Calculated properties

## PrRhSi [P4/nmm], on the lattice of PrCoSi
DFT (PBEsol) results
density of states within about 0.2 eV of the Fermi level: 2.393 states/eV per atom
spin polarisation near the Fermi level: 86.99 %
largest spin moment on one atom: 1.927 μB

## In$_2$AlCu$_3$Rh$_6$ [C2/m]
DFT (PBEsol) results
density of states within about 0.4 eV of the Fermi level: 0.913 states/eV per atom
shear modulus (Hill average): 67.56 GPa
Young's modulus (Hill average): 182.1 GPa
Poisson's ratio (Hill average): 0.348
longitudinal speed of sound in a polycrystal: 5.226 km/s
transverse speed of sound in a polycrystal: 2.526 km/s

## beta-acetonitrile (C2H3N) [Cmc21]
HSE06+D3 results
volume: 10 Å³ per atom
lab value: volume 10.74 Å³/atom (206 K, diffraction)

## CoI$_3$ [C2/m], uniaxial [010] strain of -0.8%
r2SCAN+rVV10 results
remark: doubtful
hole mass (harmonic mean over directions): 1.247 m_e

## Rb2NiPbO4 [P2/m]
PBEsol+DMFT results
calculated band gap: 1.9 eV

## Pt$_2$VTi$_3$Si$_3$ [P3m1]
MACE-MPA-0 (machine-learned potential) results
lowest optical phonon at the zone centre (negative if imaginary): 35.91 cm⁻¹

## Zn$_3$Cd$_2$MgTe$_6$ [Pmm2]
DFT-LDA results
remark: doubtful: it includes the strain energy of another functional's geometry
formation energy: -0.4 eV per atom

## ordered SnS$_{1.2}$Te$_{0.8}$ [P3m1]
r2SCAN+D3(BJ) results
density of states within about 0.4 eV of the Fermi level: 0.244 states/eV per atom